Rb2Zr3OF12 in R-3m | DFT-r2SCAN (remark: without LO-TO splitting) | ω_max(Γ) 661 cm-1
CaMn(BO3)2 in R-3 | r2SCAN+U (remark: without LO-TO splitting) | ω_max(Γ) 1244 cm-1
TlAgThCl6 in P-31c | r2SCAN+rVV10 (remark: has imaginary modes; without LO-TO splitting) | ω_max(Γ) 293 cm-1
AuF in P21/m | r2SCAN+rVV10 (remark: without LO-TO splitting) | ω_max(Γ) 427 cm-1
Cu3NbSe2S2 in Cmm2 | DFT-r2SCAN (remark: without LO-TO splitting) | ω_max(Γ) 423 cm-1
monoclinic CsH2PO4 in P21/m | DFT-r2SCAN (remark: has imaginary modes; without LO-TO splitting) | ω_max(Γ) 2949 cm-1; vs experimental value: CsH2PO4 (P21): highest zone-centre phonon 2680 cm⁻¹ (80 K, Raman)
FeB-type TiB | DFT-r2SCAN (remark: without LO-TO splitting) | ω_max(Γ) 773 cm-1
Ba2SrHf2O7 in I4/mmm | DFT-r2SCAN (remark: without LO-TO splitting) | ω_max(Γ) 741 cm-1